Computed values

monazite-type LaAsO4 in P21/c | HSE | calculated band gap 6.41 eV
LaCrO4 in P21/c | HSE | calculated band gap 2.30 eV
CoBaO$_{2}$ in P3$_{1}$21 | HSE | calculated band gap 2.61 eV
chalcopyrite LiGaTe2 in I-42d | G0W0 with spin-orbit coupling | calculated band gap 2.71 eV [experiment: band gap 2.31 eV (chalcopyrite)]
ZrCuKSe$_{3}$ in Cmcm | HSE | calculated band gap 1.04 eV [experiment: band gap 0.9 eV (powder, diffuse reflectance)]
BeMgSi$_{2}$N$_{4}$ in I$\bar{4}$ | HSE | calculated band gap 4.59 eV
TaCuAg$_{2}$Te$_{4}$ in P$\bar{4}$2m | HSE | calculated band gap 1.75 eV
Al$_{2}$MgGeN$_{4}$ in I$\bar{4}$2m | HSE | calculated band gap 4.71 eV
SnCdCu$_{2}$Te$_{2}$S$_{2}$ in C2 | r2SCAN+rVV10 | calculated band gap 0.23 eV
Mn$_{3}$OF$_{5}$ in C2/m | r2SCAN+U | calculated band gap 1.25 eV
Bi5Fe2O12 in C2/m | r2SCAN+U | calculated band gap 0.00 eV
AcNaS$_{2}$ in I4$_{1}$/amd | HSE | calculated band gap 3.52 eV